Calculated properties

1. In₃GaSe₂S₂ (space group P3m1), -2.4% biaxial strain in the (0001) plane: PBE+D3(BJ) electron effective mass 0.14 electron masses
2. InGa₂BN₄ (space group Cm), at 10 GPa: PBE+D3(BJ) electron effective mass 0.22 electron masses
3. cubic CsPbBr₃, +0.8% uniaxial strain along [111]: r2SCAN meta-GGA electron effective mass 0.23 electron masses
4. Cd2SnO4 (space group Pbam): DFT (PBEsol) electron effective mass 0.13 electron masses; vs experiment: Cd2SnO4 (alloy, Fd-3m): electron mass 0.35 m_e (film, Drude fit of reflectance and transmittance)
5. Ga₅AlP₃As₃ (space group Cm): DFT-LDA electron effective mass 0.09 electron masses
6. BaCaZr₂O₆ (space group P4/mmm): SCAN electron effective mass 0.52 electron masses
7. InGaO₃ (space group C2/m): DFT (PBEsol) electron effective mass 0.18 electron masses
8. ordered Ga₁.₅Al₀.₅O₃ (space group Cm): DFT-LDA electron effective mass 0.28 electron masses
9. anatase-type ZrO₂ (space group I4₁/amd), -2% biaxial strain in the (110) plane: DFT (PBE) electron effective mass 0.60 electron masses
10. ordered Ga₀.₂Al₀.₈N (space group Imm2): r2SCAN+D3(BJ) (remark: doubtful) electron effective mass 0.38 electron masses
11. VNbO₅ (space group Pm), +1.6% biaxial strain in the (001) plane: r2SCAN meta-GGA (remark: doubtful) electron effective mass 1.16 electron masses
12. C (space group Fd-3m): DFT (PBE) electron effective mass 0.40 electron masses; vs experiment: electron mass 0.386 m_e (diamond, single crystal, conductivity, time-resolved cyclotron resonance)
13. Pb₄S₂SeTe (space group Pm), +2.25% biaxial strain in the (100) plane, other dimensions held: rev-vdW-DF2 electron effective mass 0.28 electron masses
14. Ag₃NbS₄ (space group P-43m): DFT (PBE) electron effective mass 1.33 electron masses
15. Li₃AgAuCl₅ (space group Imm2): PBE+D3(BJ) electron effective mass 0.57 electron masses
16. ScInAlN3 (space group C2/m): DFT-LDA electron effective mass 0.75 electron masses
17. HfZrTi₂O₈ (space group Pm): r2SCAN meta-GGA (remark: doubtful) electron effective mass 2.60 electron masses
18. Li₆NbAsO₈ (space group P2): DFT (PBEsol) electron effective mass 1.42 electron masses
19. Sc₂Cd₃SnO₈ (space group Cm), +2% uniaxial strain along [001]: r2SCAN meta-GGA electron effective mass 0.33 electron masses
20. AuScSn₂O₆ (space group Pmm2), at 2.5 GPa: DFT (PBE) electron effective mass 0.27 electron masses
21. CuPt-ordered InGaP2 (space group R3m), -0.75% biaxial strain in the (0001) plane: DFT (PBE) electron effective mass 0.07 electron masses; vs experiment: InGaP2 (partially ordered, R3m): electron mass 0.08 m_e (film, from linear shift of interface free-electron to acceptor line in GaAs/InGaP2 heterostructure, magneto-photoluminescence)
22. In4Ga3AlN8 (space group Pm), +2% biaxial strain in the (001) plane, other dimensions held: DFT (PBE) electron effective mass 0.06 electron masses
23. In₂AlPSb₂ (space group I-4m2): r2SCAN meta-GGA electron effective mass 0.07 electron masses
24. CdMgSSe (space group P3m1), +1% biaxial strain in the (11-20) plane: DFT (PBE) electron effective mass 0.17 electron masses